Calculated properties

crystal; space group; system; functional; volume [Å³ per atom]; expt.
Sc2RuNi; P4/mmm; at 20 GPa; AM05; 13.9; -
tetragonal AgCuAl₂Se₄; I4̄2m; -; HSE06; 23.2; -
cubic MgSc₂O₄; Fd3̄m; -; PET-MAD-S 1.6 (machine-learned potential); 11.9; -
SrO2; Cmcm; -3% uniaxial strain along [100]; r2SCAN+D4; 17.0; unstrained SrO2 (I4/mmm): volume = 13.76 Å³/atom (diffraction)
hexagonal YHBrI; P6₃mc; +2% uniaxial strain along [0001]; r2SCAN+D3(BJ); 24.8; -
Y3Rh2Ag; P4/mmm; -; r2SCAN; 21.3; -
orthorhombic Y₄Se₃O₄; Amm2; -; PBEsol0; 17.4; -
BaZnO2; Cmcm; -; vdW-DF3-opt1; 15.4; BaZnO2 (P3121): volume = 17.00 Å³/atom (diffraction)